Simulation summary

Q: What does DFT-PBE give for neutral Vac_{C} (site 2 of 2) in ε-Fe2N-type ditungsten carbide (in the tungsten-rich limit, using a cell of 27 atoms)?
A: The ΔE_f is 0.07 eV.

Q: What does optB86b-vdW give for a neutral Ga vacancy (site 1 of 2) in Ga2BiSe4 in P4/nnc (28-atom cell) (remark: doubtful: the moment doesn't fit the electron count, so bands are partly filled on this k-mesh)?
A: The net μ_spin per cell is 0.705 Bohr magnetons and the maximum local spin moment is 0.053 Bohr magnetons.

Q: What does MACE-MPA-0 (machine-learned potential) give for In_{Sn} in zirconium tin telluride (ZrSnTe4) in P-3m1, trigonal (on 1 of 4 sublattice sites) (remark: doubtful: it includes the strain energy of another functional's geometry)?
A: The substitution energy E_sub is -0.11 eV.

Task: estimate the DFT-PBEsol result for PZT 50/50 in P4mm, tetragonal.
Answer: mean electronic dielectric constant ε_∞ 6.537, mean long-wavelength refractive index 2.557 and optical birefringence (extraordinary minus ordinary) -0.083
In experiments on PbZr0.5Ti0.5O3 (alloy, P4mm), the refractive index is 2.54 (film, ellipsometry at 633 nm). In experiments on PbZr0.5Ti0.5O3 (perovskite, P4mm), the electronic permittivity is 5.64 (film, spectroscopic ellipsometry).

Task: estimate the DFT-PBEsol result for neutral Vac_{Si} (site 9 of 9) in GeSi3 in P3m1, trigonal (in the silicon-rich limit, using a cell of 36 atoms) (remark: doubtful).
Answer: ΔE_f 2.61 eV

Q: What does DFT-PBEsol give for Fe_{Sc} in scandium aluminum nitride (ScAl2N3) in P6_3mc, hexagonal (on 1 of 6 sublattice sites)?
A: The net μ_spin per cell is 5 Bohr magnetons and the maximum local spin moment is 3.215 Bohr magnetons.

Task: estimate the DFT-PBEsol result for nickel(0 0 1) surface (6.9 Å slab).
Answer: surface energy σ 2.67 J/m²
Experimentally, Ni (Fm-3m) has a mean surface energy of 2.28 J/m² (crystal-vapor).

Task: estimate the DFT-PBEsol result for cobalt monoboride(1 0 0) surface in Pnma, orthorhombic (5.1 Å slab).
Answer: average distance from each atom to its closest neighbor 1.902 Å, height difference between the highest and lowest nuclei in the film 4.006 Å and smallest interatomic separation 1.810 Å

Task: estimate the DFT-PBE result for nickel diarsenide in C2/c, monoclinic (remark: doubtful: it includes the strain energy of another functional's geometry).
Answer: formation energy -0.14 eV atom⁻¹

Q: What does DFT-PBE give for molybdenum vanadium sulfide (MoVS4) in P-6m2, hexagonal?
A: The N(E) within ~0.4 eV of E_F is 0.262 states/eV per atom, the DOS spin polarization near E_F is -22.97 % and the maximum local spin moment is 0.858 Bohr magnetons.

Q: What does DFT (LDA) give for the (010) surface of SiGe2N4 in P21/m (4.5 Å film) (remark: doubtful: it includes the strain energy of another functional's geometry)?
A: The surface energy σ is 2.66 J/m².

Task: estimate the BLYP+SOC result for tungsten(1 1 0) surface (11.2 Å slab).
Answer: work function 4.44 eV
Experimentally, it has a work function of 5 eV (single crystal, (110) face, thermionic emission).

Task: estimate the HSE03 result for In2O3 in C2/m.
Answer: calculated energy gap 1.85 eV
As measured, In2O3 (Ia-3) has a band gap of 2.8 eV (indirect).

Q: What does DFT (LDA) give for NbSn2 in Fddd?
A: The N(E) within ~0.4 eV of E_F is 0.543 states/eV per atom.

Q: What does DFT (r2SCAN) give for Cl_{N} (site 2 of 2) in Zr2NbCN2 in Imm2, orthorhombic (on 1 of 10 sublattice sites)?
A: The cell length a is 3.277 Å, the b lattice parameter is 4.618 Å, the lattice parameter c is 9.769 Å, the mean dopant-site bond length (CN = 6) is 2.550 Å and the volume change per atom is 3.478 %.

Q: What does PBE+U give for the (001) surface of TiO2-II in Pbcn (9.8 Å film)?
A: The VBM depth below vacuum is 6.66 eV.
As measured, TiO2 (P42/mnm) has an ionisation energy of 7.36 eV (single crystal, (001) face, photoelectron spectroscopy).

Q: What does DFT-PBE give for GaAlSb2 in P-4m2?
A: The calculated energy gap is 0.40 eV.

Task: estimate the DFT-PBEsol result for zirconium titanate(1 0 0) surface in Pmma, orthorhombic (9.7 Å slab).
Answer: electron affinity χ 4.21 eV

Q: What does DFT-PBEsol give for I_{Se} in a sheet of platinum diselenide (on 1 of 24 sublattice sites)?
A: The cell length a is 3.706 Å, the vertical height h between the lowest and highest atoms is 3.105 Å, the mean dopant-site bond length (CN = 3) is 2.774 Å and the ΔA_atom/A_atom is 0.390 %.

Task: estimate the DFT-PBEsol result for the (0 0 1) surface of Co-Pd compound Co3Pd2 in C2/m, monoclinic (4.1 Å slab).
Answer: N(E) within ~0.2 eV of E_F 1.353 states/eV per atom, DOS spin polarization near E_F -78.10 % and maximum local spin moment 1.943 Bohr magnetons

Task: estimate the DFT-PBEsol result for the Ni-Cu-Al compound NiCuAl3 in P3m1, trigonal.
Answer: formation energy -0.43 eV atom⁻¹

Q: What does DFT-PBE give for indium gallium aluminum phosphide (InGaAl2P4) in Cm, monoclinic?
A: The formation energy is -0.47 eV atom⁻¹.

Task: estimate the DFT (r2SCAN) result for the (1 0 0) surface of niobium titanium oxide (NbTiO4) in I-4m2, tetragonal (3.9 Å slab).
Answer: work function 3.84 eV

Q: What does DFT (LDA) give for copper?
A: The atomic volume is 10.9 Å³/atom.
Experimentally, Cu (Fm-3m) has a volume of 11.79 Å³/atom (293 K, diffraction).